DFT results

GGA-PBEsol gives InGaAl2N4 [I-4] (at 2.5 GPa) a volume of 11.6 Å³/atom. GLLB-SC predicts that CdZrO₂Br₂ [#99] has an electron effective mass of 0.46 m_e. r²SCAN gives CoVSe4 [Cmmm] a density of states within about 0.2 eV of the Fermi level of 0.630 states/eV per atom. LDA+U predicts that Cu₂CdSnO₄ [#12] ((001) plane strained biaxially by -1.5%) has a calculated band gap of 0.35 eV. GGA-PBE gives IrPdSi2 [Pmm2] (on the lattice of IrNiSi2) a density of states within about 0.2 eV of the Fermi level of 0.276 states/eV per atom and a mean Fermi velocity of 5.750 10⁵ m/s. GGA-PBE predicts that wurtzite zinc sulfide [#186] has a lattice constant a of 3.846 Å, a lattice constant c of 6.308 Å, a density of 4.004 g/cm³, a mean distance to the nearest neighbour of 2.357 Å, a shortest distance from Zn to its first shell of neighbours of 2.357 Å and a longest distance from Zn to its first shell of neighbours of 2.362 Å. As measured, ZnS (P63mc) has a = 3.82, c = 6.238 Å (wurtzite) and a density of 4.09 g/cm³ (wurtzite 2H, X-ray density). GGA-PBEsol gives CsGeI₂Br [#47] ((001) plane strained biaxially by +0.8%) a calculated smallest direct gap of 1.691 eV. PBE+U predicts that cubic lead titanate (remark: doubtful) has an electron effective mass of 0.81 m_e. GGA-PBEsol gives W3MoSi8 [C2/m] (+1.5% uniaxial strain along [010]) a longest distance from Si to its first shell of neighbours of 2.637 Å and a mean transverse strain of -0.279 %. LDA predicts that Na₂HgO₂ [#139] (remark: doubtful; without LO-TO splitting) has a highest zone-center phonon of 648 cm-1. PET-MAD-S 1.6+D3(BJ) (machine-learned potential) predicts that TaVO₅ [#107] has a volume of 16.8 Å³/atom. Experiment gives TaVO5 (Pnma) a volume of 16.19 Å³/atom (diffraction). GGA-PBE gives Al4PSb2As [Pm] a calculated band gap of 0.74 eV. r²SCAN predicts that SnGeSiN4 [Pm] (remark: doubtful: it includes the strain energy of another functional's geometry) has a formation energy of -0.38 eV/atom. revPBE gives ordered LiBr₀.₇₅Cl₀.₂₅ [#221] (remark: doubtful) a hole mass (harmonic mean over directions) of 0.985 m_e. GGA-PBE gives NaSb₃O₉ [#191] ((0001) plane strained biaxially by -2%) a mean in-plane stress, positive in tension of -7.785 GPa. GGA-PBEsol predicts that nonacobalt octasulfide (Co₉S₈) [#225] ((001) plane strained biaxially by -2%) has a density of states within about 0.4 eV of the Fermi level of 0.384 states/eV per atom, an energy relative to the unstrained cell of 10.48 meV/atom and a mean in-plane stress, positive in tension of -6.433 GPa.